Q: What does r²SCAN, quasi-harmonic to first order give for Lu2Sn2O7 (Fd-3m)?
A: The direction-averaged linear expansion coefficient αL(300 K) computed with the r2SCAN functional is 9.2 ppm/°C, the mean linear CTE (300–1000 K, r2SCAN) is 10.34 ppm/°C, the mode-averaged Grüneisen parameter at 300 K calculated with the r²SCAN functional is 2.00 and the thermal pressure coefficient αK_T at 300 K calculated with r²SCAN is 5.16 MPa/K.
In the lab, it shows a linear thermal expansion coefficient of 8.97 10⁻⁶/K (powder, 298 to 1273 K, high-temperature X-ray diffraction).